Simulation summary

formula	space group	method	bulk modulus K [GPa]	observed
SnGe	R3̄m, rhombohedral	GFN1-xTB (tight binding)	54	-
ZrGeO₄	P4̄2₁m, tetragonal	DFT-PBEsol	212	ZrGeO4 (I41/a): bulk modulus 238 GPa (high-pressure angle-dispersive powder X-ray diffraction)
Al₆P₅N	P31m, trigonal	GFN1-xTB (tight binding)	72	-
Au₃Pt₄	R3m, rhombohedral	EAM (force field)	158	-